DFT results

Within r²SCAN+D3(BJ), BeSe (#164) (remark: without LO-TO splitting) is found to have an ω$_{max}$(Γ) of 515 cm^-1. Experimentally, BeSe (F-43m) has a highest zone-centre phonon of 501 cm⁻¹ (film, Raman scattering).

CdZrZn2 (P4/mmm) was studied in GGA-PBEsol (remark: without LO-TO splitting), where its ω$_{max}$(Γ) equals 194 cm^-1.

Within SevenNet-l3i5 (machine-learned potential), SiO2 (P6322) (remark: without LO-TO splitting) is found to have an ω$_{max}$(Γ) of 1219 cm^-1. Experiment gives SiO2 (rutile (stishovite), P42/mnm) a highest zone-centre phonon of 967 cm⁻¹ (Raman scattering).

BaNb2O6 (C2/m) was studied in GGA-PBEsol (remark: without LO-TO splitting), where its ω$_{max}$(Γ) equals 835 cm^-1.

VRh$_{3}$Ga$_{2}$ (#123) was studied in PET-OMat-S (machine-learned potential) (remark: without LO-TO splitting), where its ω$_{max}$(Γ) equals 273 cm^-1.

Within r²SCAN, Cs$_{2}$Au$_{2}$Se$_{3}$S (#38) (remark: without LO-TO splitting) is found to have an ω$_{max}$(Γ) of 310 cm^-1.

ordered GeS$_{0.5}$Te$_{0.5}$ (#160) (at 2 GPa) was studied in LDA (remark: without LO-TO splitting), where its ω$_{max}$(Γ) equals 214 cm^-1.

ordered SnS$_{0.5}$Te$_{1.5}$ (#164) was studied in r²SCAN+rVV10 (remark: without LO-TO splitting), where its ω$_{max}$(Γ) equals 267 cm^-1.

Within rVV10, W$_{3}$MoS$_{3}$Se$_{5}$ (#156) (-2% biaxial strain in the (0001) plane) (remark: without LO-TO splitting) is found to have an ω$_{max}$(Γ) of 402 cm^-1.

ordered HgSe$_{0.125}$Te$_{0.875}$ (#115) was studied in r²SCAN (remark: without LO-TO splitting), where its ω$_{max}$(Γ) equals 148 cm^-1.

Cs$_{4}$HCl$_{2}$Br (#10) was studied in GGA-PBEsol (remark: without LO-TO splitting), where its ω$_{max}$(Γ) equals 414 cm^-1.

Within PET-MAD-S 1.6 (machine-learned potential), ordered Mo$_{3}$Ge$_{0.5}$Si$_{0.5}$ (#200) (remark: without LO-TO splitting) is found to have an ω$_{max}$(Γ) of 309 cm^-1.